First-principles data

1. MgGeO3 in C2/m: r²SCAN calculated bandgap energy 3.65 eV [lab value: MgGeO3 (Pbca): optical gap = 5.68 eV (polycrystal, 295 K, diffuse reflectance)]